Calculated properties

| crystal | space group | case | experiment | theory | result |
|---|---|---|---|---|---|
| U-Au-Sn compound UAuSn | #194 | - | UAuSn (alloy, P63/mmc): ordered moment = 1.1 μB (for U, neutron powder diffraction) | DFT (r2SCAN) | density of states within about 0.2 eV of the Fermi energy 0.819 states/eV per atom; spin polarization near the Fermi level 27.98 %; highest spin moment of any atom 2.608 μ_B |
| Hf2Ta2NbC5 | I4/mmm | (001) surface, 11.2 Å film | - | optB88-vdW | density of states within about 0.2 eV of the Fermi energy 0.319 states/eV per atom |
| Ca-Mg-Sc compound Ca3Mg4Sc | #123 | - | - | r²SCAN+D3(BJ) | density of states within about 0.2 eV of the Fermi energy 0.836 states/eV per atom |
| scandium hafnium nitride (Sc3Hf2N4) | #12 | (001) surface plane, 20.2 Å slab | - | r²SCAN+SOC | density of states within about 0.2 eV of the Fermi energy 0.400 states/eV per atom |
| Hf-Ir-Al compound HfIrAl2 | #63 | (010) surface plane, 14.3 Å slab | - | rev-vdW-DF2 | density of states within about 0.2 eV of the Fermi energy 0.357 states/eV per atom |
| indium gold cobalt antimonide (In2AuCoSb2) | - | (11-20) thin film, ~9 Å thick, indexed on the ordered crystal's axes, outermost In replaced by Sn | - | rev-vdW-DF2 | density of states within about 0.2 eV of the Fermi energy 0.610 states/eV per atom |
| strontium palladium nickel antimonide (SrPdNiSb2) | #129 | (100) surface plane, 6.8 Å slab | - | DFT (r2SCAN) | density of states within about 0.2 eV of the Fermi energy 0.738 states/eV per atom |
| V-Mo compound V3Mo | #71 | (010) surface plane, 12.8 Å slab | - | DFT (PBEsol) | density of states within about 0.2 eV of the Fermi energy 1.398 states/eV per atom |
| HfRuSi | Pnma | (010) surface, 8.1 Å film | - | DFT (r2SCAN) | density of states within about 0.2 eV of the Fermi energy 0.660 states/eV per atom |
| Ba2Ag | P-3m1 | (10-10) surface, 16.4 Å film | - | r²SCAN+SOC | density of states within about 0.2 eV of the Fermi energy 0.996 states/eV per atom |
| barium platinum aluminum phosphide (Ba2Pt6AlP) | #166 | - | - | r²SCAN+SOC | density of states within about 0.2 eV of the Fermi energy 0.406 states/eV per atom |
| HfPdAs | P-62m | (10-10) surface, 17.2 Å film | - | DFT (PBEsol) | density of states within about 0.2 eV of the Fermi energy 0.638 states/eV per atom |